Computed values

Crystal; Space group; System; Method; Result; experiment
cubic Ag1 Al12 Er4; Im-3m; (111)-oriented surface; DFT-r2SCAN; WF 4.25 eV; -
monoclinic Hf1 Sc1 Si2; P21/m; (210)-oriented surface; DFT-r2SCAN; WF 4.16 eV; -
chondrodite Mg5Si2O8F2; -; -; derived from the RPA on the volume (on r2SCAN's orbitals); ρ_RPA 3.204 g cm⁻³; density = 3.136 g/cm³ (chondrodite, 298 K, X-ray diffraction)
pyrochlore lutetium titanate; Fd-3m; -; DFT-r2SCAN; net spin moment 0.00 Bohr magnetons per atom; -
tetragonal Au2 Y1; I4/mmm; -; DFT-r2SCAN; net spin moment 0.00 Bohr magnetons per atom; -
orthorhombic Ca3 Mg1 O4; Cmmm; -; diffusion Monte Carlo on cohesion (with LDA's fixed nodes, against r2SCAN); ΔE_coh (DMC − DFT) -0.17 eV per atom; -
ZrW2; Fd-3m; -; DFT-r2SCAN; volume 18.5 A^3/atom; volume = 18.40 Å³/atom (diffraction)
L12 Ni3Ga; -; -; the RPA on formation and cohesion (on r2SCAN's orbitals); "cohesive energy in the random-phase approximation 4.20 eV per atom; formation energy in the random phase approximation -0.323 eV per atom"; -
tetragonal Be1 Te2 Zn1; I-42d; (110)-oriented surface; r2SCAN+rVV10; ionisation energy 5.47 eV; -
cubic Al1 Fe7; Fm-3m; -; DFT-r2SCAN; E_f -0.02 eV per atom; -
orthorhombic In7 La3 Ni2; Cmmm; -; DFT-r2SCAN; "ρ_calc 7.43 g cm⁻³; energy relative to competing phases 21 meV atom⁻¹; E_coh per atom 3.70 eV per atom; density of states at the Fermi level 0.57 per eV per atom"; -
orthorhombic Fe1 Pd4 Pt5; Cmmm; -; PBEsol+DMFT at 600 K with a fixed double counting; smaller of the magnetic-ion shares of the valence and conduction band edge states in DMFT, taken as 0 when no gap exists or a wide band sets it 0.00 %; -
monoclinic Br4 Cs1 Nb1 S1; C2; -; G0W0 with spin-orbit coupling; computed band gap E_g 3.38 eV; -
orthorhombic F5 O1 Rb2 V1; Imm2; -; r2SCAN+U; E_f -2.93 eV per atom; -
tetragonal Al3 Mn4 Ti2; I4/mmm; -; DFT-r2SCAN; net spin moment 0.00 Bohr magnetons per atom; -
Mg5TeS4; I4/mmm; -; diffusion Monte Carlo on cohesion (with LDA's fixed nodes, against r2SCAN); ΔE_coh (DMC − DFT) -0.02 eV per atom; -
B8O; Cm; (010) surface; DFT-r2SCAN; ionisation energy 4.75 eV; -
tetragonal ordered Cd0.5Zn0.5S; P-4m2; (112)-oriented surface; DFT-r2SCAN; surface energy 0.48 J/m2; -
Co2ZnSi; P4/mmm; -; DFT-r2SCAN; E_f -0.27 eV per atom; -
orthorhombic Zn(OH)2 (zinc hydroxide); P212121; (110)-oriented surface; r2SCAN+rVV10; surface energy 0.75 J/m2; -
Na2CuAs; Cmcm; -; AFQMC on cohesion (with the RPA's size correction); "auxiliary-field QMC cohesive energy E_coh 2.669 eV per atom; correlation share of E_coh 54 %"; -
orthorhombic Al6 Fe1; Cmcm; (100)-oriented surface, treated as non-magnetic; DFT-r2SCAN; WF 3.97 eV; -
monoclinic Fe13 Ge2; C2/m; (11-2)-oriented surface; DFT-r2SCAN; surface energy 2.40 J/m2; -
tetragonal Ga2 Sn1 Te1; I-42d; -; DFT-HSE06; computed band gap E_g 0.57 eV; -